Computed values

In the lab, SnSe (Pnma) shows a refractive index of 3.8 (at 589 nm) and an electronic permittivity of 18 (single crystal, along b, 295 K, far-infrared reflectance). Calculations on SnSe in R3m with r2SCAN+rVV10 shifted to the HSE06 gap yield a refractive index at long wavelengths of 7.06, an electronic permittivity of 49.9, a refractive index at 589 nm of 5.23, a birefringence at long wavelengths of 0.155, a birefringence at 589 nm of 0.157 and an onset of direct absorption at 1 per μm of 0.20 eV.